crystal, symmetry, system, theory, volume [Å³/atom], experimental value
LiYTe2 (lithium yttrium telluride), #166, -, GGA-PBEsol, 27.5, -
MgRu2ZnGa2 intermetallic, #164, -, r2SCAN+SOC, 14.3, -
InGa4Sb5, Imm2, -, GAM, 32.9, -
LaPtIn3, I4mm, -, optB88-vdW, 25.6, -
MoAl, Cmcm, -, PET-MAD-S 1.6 (machine-learned potential), 15.1, -
KSrHgP (potassium strontium mercury phosphide), #216, -, WC, 27.4, -
ScIrRhAl intermetallic, #119, -, r2SCAN+SOC, 14.8, -
NaAg4Cl5 (sodium silver chloride), #139, -, GFN1-xTB (tight binding), 21.2, -
rock-salt ZrN, Fm-3m, +3% biaxial strain in the (111) plane, TM, 12.4, unstrained ZrN (Fm-3m): volume = 11.99 Å³/atom (diffraction)
BeCu2GeTe4, #82, -, OFR2, 25.0, -
In5As4Sb, #82, -, r²SCAN, 29.7, -
NaSrHgBi intermetallic, #216, -, r²SCAN, 30.8, -
CdZn5S5Se, #156, -, optB86b-vdW, 21.2, -
LaCoCd5 intermetallic, #123, -, GGA-PBEsol, 22.5, -
MgCd3Se4 (magnesium cadmium selenide), #8, -, r²SCAN, 28.2, -
Ag5In intermetallic, #123, -, GGA-PBEsol, 17.6, -
tetragonal BaO2, I4/mmm, -1.5% uniaxial strain along [110], GGA-PBEsol, 15.9, unstrained BaO2 (I4/mmm): volume = 16.33 Å³/atom (diffraction)
BaGa2O4 (barium gallium oxide), #88, -, r²SCAN, 14.0, -
Ti3GeO8, P-4m2, -, PET-OMAD-S (machine-learned potential), 11.2, -
BeO, Pm-3n, at 10 GPa, PBEsol+D3(BJ), 8.0, BeO (P63mc) at ambient pressure: volume = 6.90 Å³/atom (diffraction)
Au6Ag intermetallic, #123, -, SOGGA, 18.0, -
Nb3Mo2 intermetallic, #139, -, HSE, 16.7, -
Sc2MoAl3 intermetallic, #166, -, r²SCAN, 18.0, -
OsPdBi intermetallic, #216, -, PET-OMat-S (machine-learned potential), 20.7, -
zinc blende BeS, #216, under biaxial strain of +2% in the (110) plane, r²SCAN, 14.9, -
SnPbGe3Si3, #6, -, r²SCAN, 25.1, -
CsKRbIrH6, #216, -, DFT-LDA, 15.4, -
GaAlP2, Pmm2, -, GFN1-xTB (tight binding), 21.9, -
Fe7Ni intermetallic, #229, -, r²SCAN, 11.6, -
KAuGe2, P4/mmm, -, r²SCAN, 43.7, -
ZrTeS4, #12, -, PET-OMAD-S+D3(BJ) (machine-learned potential), 21.5, -
VMo3N4 (vanadium molybdenum nitride), #164, -, r2SCAN+SOC, 9.7, -